Computed values

rock-salt europium(II) telluride by r2SCAN0 → Debye temperature 194 K; vs observed: Debye temperature 189 K (single crystal, from elastic constants, from ultrasonic elastic constants at 77.6 K)
alpha-cuprous azide by DFT (PBEsol) → formation energy 0.54 eV per atom; vs observed: formation enthalpy 66.7 kcal/mol (298 K)
Fe3C-type Pd3Si by r2SCAN0 → formation energy -0.78 eV per atom; vs observed: formation enthalpy -253 kJ/mol (298 K)
orthorhombic europium manganite by r2SCANh → formation energy -2.69 eV per atom
hexagonal EuAuSb [P6_3/mmc, no. 194] by HSE06 hybrid DFT → spin moment of Eu 6.97 μB
CdCl2-type cobalt dichloride by optB88-vdW → calculated band gap 0.37 eV; vs observed: optical gap 3.35 eV (single crystal, charge-transfer absorption edge)
tetragonal magnesium dihydride by HSE06 hybrid DFT → formation energy -0.22 eV per atom; vs observed: formation enthalpy -75.3 kJ/mol (298.15 K)
zinc-blende mercuric selenide by PET-OMATPES (a learned potential that was trained on r2SCAN), at its own relaxed structure and not DFT's → volume 29.7 Å³ per atom; vs observed: volume 28.15 Å³/atom (diffraction)